First-principles data

formula	space group	case	functional	remark	result	experiment
ZrCl3	P63/mcm	Hf substituting for Zr, 1 in 6	r2SCAN+rVV10	doubtful: it includes the strain energy of another functional's geometry	ΔE_sub 0.25 eV	-
wurtzite InAs	P63mc	(10-10) surface, 14.9 Å film	DFT (r2SCAN)	-	specific surface energy 0.50 J m⁻²	InAs (F-43m): surface energy = 0.43 J/m² (single crystal, (110) face, indentation)
SnO2 (tin(IV) oxide)	P3_221	-	PBEsol+D3	doubtful: it includes the strain energy of another functional's geometry	formation enthalpy -1.41 eV/atom	SnO2 (rutile, P42/mnm): formation enthalpy = -138.8 kcal/mol, or -2.006 eV/atom
MoGeO4(010) slab	Cmmm	thickness t = 10.1 Å	DFT (PBE)	not the ground state	calculated VBM–CBM gap 0.00 eV	-
Sr8GaHg7	Fd-3m	far pair	DFT (r2SCAN)	-	shortest Ga–Ga distance 6.855 Å	-
vacancy-ordered double perovskite Rb2SnBr6	Fm-3m	K substituting for Rb, 1 in 8	DFT (r2SCAN)	-	calculated largest spacing between adjacent energy levels near the Fermi level 2.345 eV; calculated highest occupied to lowest unoccupied eigenvalue gap 1.673 eV	-
Cu3Ti-type Cu3Sn(100) slab	-	thickness t = 4.3 Å	DFT (PBEsol)	-	mean NN distance 2.591 Å; vertical distance between the film's topmost and bottommost nuclei 2.642 Å; shortest interatomic distance d_min 2.531 Å	-
Li5Bi	R32	-	SevenNet-l3i5 (machine-learned potential)	-	bulk modulus K 23 GPa	-
RuO2	P42/mnm	(001) surface, 7.7 Å film	MACE-MPA-0 (machine-learned potential)	-	specific surface energy 1.71 J m⁻²	-
intermetallic TiFe	Pm-3m	substitutional cobalt on the iron site (Co_Fe), doped with 12.5% cobalt	DFT (PBEsol)	-	electronic DOS in a window of about ±0.4 eV centered on the Fermi energy 0.511 states/eV per atom; spin polarisation near the Fermi level 7.37 %; net magnetic moment of the simulation cell (spin only) 0.380 μB; maximum local spin moment 0.302 μB	-
niobium tungsten sulfide (NbWS4)	P-6m2	substitutional bromine on the sulfur site (Br_S) (next to 3 W), 1 out of 16	optB88-vdW	-	electronic DOS in a window of about ±0.4 eV centered on the Fermi energy 0.367 states/eV per atom	-
hafnium tin sulfide (HfSnS4)	P-3m1	substitutional selenium on the sulfur site (Se_S) (next to 3 Hf), 1 out of 16	r2SCAN+rVV10	-	calculated largest spacing between adjacent energy levels near the Fermi level 1.111 eV; calculated highest occupied to lowest unoccupied eigenvalue gap 1.111 eV	-
ordered Hf0.5Ti0.5O2	P2_1	neutral titanium vacancy defect (Vac_Ti), 24-atom host supercell	hybrid DFT (HSE06)	-	calculated largest spacing between adjacent energy levels near the Fermi level 1.797 eV; calculated highest occupied to lowest unoccupied eigenvalue gap 0.493 eV; net magnetic moment of the simulation cell (spin only) 4 μB; maximum local spin moment 0.864 μB	Hf0.5Ti0.5O2 (orthorhombic, Pbcn): optical gap = 3.42 eV (film, annealed, indirect allowed transition, XPS Hf:Ti 0.38:0.62, optical absorption)
KSbSe2(001) slab	P2/c	thickness t = 12.5 Å	HSE06@PBE	-	calculated VBM–CBM gap 1.68 eV	-
indium gallium aluminum oxide (InGa2AlO6)	R3	-	DFT-LDA	-	me* 0.27 m₀	-
bismuth indium selenide (BiInSe3)	R3m	2D slab, thickness of 2 layers	PBEsol+D3(BJ)	-	calculated VBM–CBM gap 0.77 eV	BiInSe3 (alloy, R-3m): band gap = 0.85 eV (film, optical)
BaPtP	P213	-	DFT (r2SCAN)	-	electronic DOS in a window of about ±0.4 eV centered on the Fermi energy 0.378 states/eV per atom	-
ordered Ga0.5Al0.5P	P3m1	substitutional silicon on the phosphorus site (Si_P) (next to 3 Al and 1 Ga), 1 out of 18	PBEsol+D3(BJ)	-	ΔE_sub 2.40 eV	-
TaWMo2	P2/m	-	DFT (PBEsol)	-	electronic DOS in a window of about ±0.4 eV centered on the Fermi energy 0.466 states/eV per atom	-
anatase titanium(IV) oxide(100) slab	-	thickness t = 7.5 Å	HSEsol	-	calculated direct gap Eg,dir 4.306 eV	bulk TiO2 (anatase, I41/amd): smallest direct gap = 3.98 eV (experiment quoted from earlier work)
theta-Al2O3	C2/m	(100) surface, 5.7 Å film	DFT (PBEsol)	-	conduction band minimum below the vacuum level 2.82 eV	Al2O3 (amorphous): electron affinity = 3 eV
lead zirconium titanium oxide (Pb3ZrTi2O9)	Pmm2	substitutional silver on the lead site (Ag_Pb) (site 2 of 2), 1 out of 6	DFT (PBEsol)	-	net magnetic moment of the simulation cell (spin only) 1 μB; maximum local spin moment 0.357 μB	-
intermetallic WAl12(001) slab	Im-3	thickness t = 3.8 Å	DFT (PBEsol)	doubtful: it includes the strain energy of another functional's geometry	specific surface energy 1.48 J m⁻²	-
PbSeO3 (lead(II) selenite)	P2_1/m	2D slab, 1L nanosheet	rev-vdW-DF2	-	ionization energy 6.15 eV	-
CV2	P-3m1	(11-20) surface, 4.3 Å film	DFT (PBEsol)	-	specific surface energy 3.61 J m⁻²	-
cobalt nickel phosphide (Co3Ni3P4)	Pmm2	-	DFT (r2SCAN)	doubtful: it includes the strain energy of another functional's geometry	formation enthalpy -0.46 eV/atom	-
ordered W0.5Mo0.5Se2	Pmmn	2D slab, 1L nanosheet	revPBE	-	ionization energy 5.07 eV	-
Ga2Te5 (digallium pentatelluride)	I4/m	(100) surface plane, thickness t = 7.9 Å	DFT (r2SCAN)	-	calculated direct gap Eg,dir 1.529 eV	Ga2Te5 (I4/m): smallest direct gap = 1.36 eV (film, optical absorption corrected for scattering)
LuYIr6B4	P6/mmm	-	SevenNet-l3i5 (machine-learned potential)	-	V/N 13.5 Å^3/atom	-
magnesium lead sulfide (MgPbS2)	Pmmn	(010) surface plane, thickness t = 11.4 Å	HSE06@PBE	-	calculated VBM–CBM gap 2.17 eV	-
intermetallic NiCu3	Fm-3m	-	DFT (PBE)	-	electronic DOS in a window of about ±0.4 eV centered on the Fermi energy 0.514 states/eV per atom	-
moganite (silicon(IV) oxide)	C2/c	(001) surface plane, thickness t = 10.3 Å	PBE0@PBE	-	calculated VBM–CBM gap 4.74 eV	bulk SiO2 (quartz, P3121): band gap = 9.0 eV (approximate)